Computed values

We ran DFT-PBE on the (100) surface of LaAgOS [P4/nmm] (8.2 Å film) and found that its CBM depth below vacuum is 2.72 eV.
When a (001)-oriented SnGe<sub>3</sub> surface [#12] (film thickness: 14.3 Å, termination: H) is calculated with DFT (r2SCAN), the CBM depth below vacuum is 3.96 eV.
When the (11-20) surface of WSiC2 [R3m] (6.2 Å film) is calculated with rev-vdW-DF2, the CBM depth below vacuum is 4.76 eV.
We ran DFT-PBEsol on a (100)-oriented NaAlSi surface [#129] (8.2 Å slab) and found that its CBM depth below vacuum is 3.28 eV.
We ran r²SCAN+D3(BJ) on a (110)-oriented film of InSb (roughly 9 angstroms thick) and found that its CBM depth below vacuum is 3.84 eV.
We ran DFT-PBE on a (001)-oriented HfZrO<sub>4</sub> surface [#4] (15.9 Å slab) and found that its CBM depth below vacuum is 1.62 eV.
We ran hybrid DFT (HSE06) on the (010) surface of BiSeI [Pnma] (4.2 Å film) and found that its CBM depth below vacuum is 3.79 eV. When BiSeI (Pnma) is measured, the electron affinity is 4.1 eV (film, UPS ionisation energy minus the measured optical gap).
We ran DFT-PBEsol on a (11-20)-oriented InY<sub>2</sub>AlN<sub>4</sub> surface [#156] (9.0 Å slab) and found that its CBM depth below vacuum is 2.70 eV.
We ran DFT-PBE on the (100) surface of TiSiO4 [Cmmm] (12.6 Å film) and found that its CBM depth below vacuum is 6.16 eV.
When the (10-11) surface of TiO2 [P3121] (3.9 Å film) is calculated with DFT-PBEsol, the CBM depth below vacuum is 4.80 eV. As measured, TiO2 (phase not stated) has an electron affinity of 4.1 eV (from conduction band minimum versus vacuum).
When a two-dimensional crystal of MoSeTe [#164] (3-layer-thick film) is calculated with vdW-DF-cx (remark: doubtful), the CBM depth below vacuum is 4.50 eV.
When the (111) surface of diamond cubic Si [Fd-3m] (6.3 Å film, hydrogen-capped) is calculated with rSCAN, the CBM depth below vacuum is 3.46 eV.
When a (110)-oriented zinc blende BP surface (8.0 Å slab) is calculated with DFT-PBEsol, the CBM depth below vacuum is 5.22 eV.
When a (11-20)-oriented RbAsF<sub>6</sub> surface [#148] (3.8 Å slab) is calculated with LAK, the CBM depth below vacuum is 2.81 eV.
We ran DFT-PBE on the (11-20) surface of BaSrO2 [R-3m] (3.8 Å film) and found that its CBM depth below vacuum is 1.28 eV.
When a two-dimensional crystal of BiSbSe<sub>3</sub> [#160] (1L) is calculated with DFT-PBE, the CBM depth below vacuum is 4.94 eV.
We ran PBE0@PBE on a (110)-oriented cubic BAs surface (13.5 Å slab) and found that its CBM depth below vacuum is 4.07 eV.
We ran revTPSS on the (110) surface of zinc-blende InP [F-43m] (6.3 Å film) and found that its CBM depth below vacuum is 4.53 eV. As measured, it has an electron affinity of 4.4 eV ((110) face, derived from the photoelectric threshold).
We ran PBEsol+D3+SOC on a two-dimensional crystal of Ga<sub>4</sub>Se<sub>3</sub>S [#8] (2-layer-thick film) (remark: doubtful) and found that its CBM depth below vacuum is 3.86 eV.
We ran hybrid DFT (HSE06) on P substituting for Te in a sheet of PtTe2 (12.5% P) (remark: doubtful) and found that its CBM depth below vacuum is 4.62 eV.
When a two-dimensional crystal of MoW<sub>2</sub>S<sub>3</sub>Se<sub>3</sub> is calculated with DFT-PBEsol (remark: doubtful), the CBM depth below vacuum is 4.20 eV.
When a neutral Te vacancy (next to 2 Bi and 1 Sb) in a sheet of BiSbSeTe2 (20-atom cell) is calculated with DFT-PBE (remark: doubtful), the CBM depth below vacuum is 4.31 eV.
When a (101)-oriented Bi<sub>2</sub>O<sub>2</sub>Te surface [#139] (3.8 Å slab) is calculated with DFT-PBE, the CBM depth below vacuum is 3.71 eV.
We ran PBE+D3(BJ) on a two-dimensional crystal of InGaSSe [#160] (3-layer-thick film) (remark: doubtful) and found that its CBM depth below vacuum is 4.77 eV.